## CaRhZn2 in R3m
HSE06 results
formation energy from the elements: -0.42 eV atom⁻¹

## ScCoIr2B2 in Cccm, orthorhombic, (010) in-plane biaxial strain of +2%
BLYP results
DOS within ~0.4 eV of E_F: 0.478 states/eV per atom

## Ag2Cu2TiTe4 in I-42m, tetragonal, (001) in-plane biaxial strain of -1.5%
HSE06 results
lattice strain perpendicular to the (001) planes: 1.500 %

## LiCaSb in P4/nmm, tetragonal
LDA results
reciprocal of the direction-averaged inverse hole effective mass: 0.266 m_0

## PbB2SiO6 in R-3
DD-r²SCANH results
calculated direct band gap: 7.349 eV

## SnInAsSe in P3m1
PET-OMAD-S+D3(BJ) (machine-learned potential) results
lowest Γ-point phonon frequency excluding acoustic modes (imaginary reported as negative): 37.79 cm-1

## PdSe2 in P21/c, +2% biaxial strain in the (001) plane, other dimensions held
rVV10 results
remark: without LO-TO splitting
maximum zone-center phonon frequency (no LO-TO splitting): 229 cm-1
experiment: unstrained PdSe2 (orthorhombic puckered pentagonal layered, Pbca): highest zone-centre phonon 271.5 cm⁻¹ (300 K, Raman)

## NaSrAs in F-43m
PBEsol results
ε(0): 10.3

## Cu3Au-type NbIr3
r²SCAN-L results
formation energy from the elements: -0.63 eV atom⁻¹

## ordered YTe0.5S0.5 in R-3m, rhombohedral
MS0 results
V/N: 25.1 Å³ per atom

## Na2SrPbCl6 in R3, rhombohedral
rev-vdW-DF2 results
remark: doubtful: it includes the strain energy of another functional's geometry
formation energy from the elements: -1.96 eV atom⁻¹

## NaGaS2 in I4/mcm, tetragonal
r²SCAN results
formation energy from the elements: -1.08 eV atom⁻¹

## Sc2Se3 in Pnma, +4.5% biaxial strain in the (001) plane, other dimensions held
r²SCAN results
lowest Γ-point phonon frequency excluding acoustic modes (imaginary reported as negative): 21.38 cm-1

## B2AsSb in R3m, rhombohedral
r²SCAN results
V/N: 16.0 Å³ per atom

## PdPtNi2GeSi in P4mm
optB88-vdW results
remark: doubtful: it includes the strain energy of another functional's geometry
mixing energy relative to Pt2Ni2GeSi and Pd2Ni2GeSi in the P4mm structure: -10.12 meV per atom

## In6GaSb7 in R3m, rhombohedral
PET-MAD-S 1.6 (machine-learned potential) results
bulk modulus K: 44 GPa

## RbKScF5 in Pmmm
AM05 results
remark: doubtful: it includes the strain energy of another functional's geometry
formation energy from the elements: -3.32 eV atom⁻¹

## BePb3S4 in C2/m, monoclinic
r²SCAN results
formation energy from the elements: -0.67 eV atom⁻¹

## W2TiSi2C5 in R3m, +3% uniaxial strain along [0001]
PET-MAD-S 1.6 (machine-learned potential) results
lowest Γ-point phonon frequency excluding acoustic modes (imaginary reported as negative): 57.65 cm-1

## SnCdZnO3 in P-3m1, trigonal
PBEsol results
bulk modulus K: 138 GPa

## CClN in Pmmn, orthorhombic
PET-OMAD-S+D3(BJ) (machine-learned potential) results
lowest Γ-point phonon frequency excluding acoustic modes (imaginary reported as negative): 66.63 cm-1

## CdHe2HfF6 in Fm-3m, cubic
HSE06 results
formation energy from the elements: -2.69 eV atom⁻¹

## ordered InP0.8Sb0.2 in Imm2, orthorhombic, (100) in-plane biaxial strain of -2.4%
MACE-MPA-0 (machine-learned potential) results
E_strain: 10.75 meV per atom
avg. in-plane stress (+ = tension): -2.570 GPa

## LaNiGe3 in I4mm, tetragonal
optB88-vdW results
V/N: 19.9 Å³ per atom

## Sc2HfZn6 in P6/mmm, hexagonal
PBEsol results
elastic constant C33: 134.9 GPa
elastic constant C44: 62.61 GPa
Poisson's ratio (Voigt–Reuss–Hill average): 0.229
longitudinal wave speed c_L in a polycrystal: 5.005 km/s
isotropic aggregate V_S: 2.967 km/s
θ_D from elastic constants: 384.6 K

## TiSn2Te6 in P-31m
HSE06+D3(BJ) results
arithmetic mean of the Voigt and Reuss shear moduli: 10.43 GPa
Young's modulus E in the Hill approximation: 29.04 GPa
elastic constant C11: 77.30 GPa
elastic constant C12: 39.00 GPa
elastic constant C13: 33.17 GPa
elastic constant C33: 49.81 GPa

## WMoRhCu in Pmmm, orthorhombic
MACE-MPA-0 (machine-learned potential) results
bulk modulus K: 288 GPa

## PdSi in P4/nmm
AM05 results
lowest Γ-point phonon frequency excluding acoustic modes (imaginary reported as negative): 138.0 cm-1

## ScGaCO in P63mc, hexagonal
MACE-MPA-0 (machine-learned potential) results
bulk modulus K: 168 GPa

## AgHg2GaSe3S in Cm, monoclinic
PET-OMat-S+D3(BJ) (machine-learned potential) results
lowest Γ-point phonon frequency excluding acoustic modes (imaginary reported as negative): 18.92 cm-1

## KGaSSe in C2/m, monoclinic
evGW0@PBEsol results
calculated direct band gap: 2.611 eV

## Föppl-structure LiO, (10-10) in-plane biaxial strain of -0.8%
HSE06 results
calculated direct band gap: 4.276 eV
experiment: unstrained LiO (P63/mmc): optical gap 3.0 eV (powder, 295 K, UV/Vis diffuse reflectance)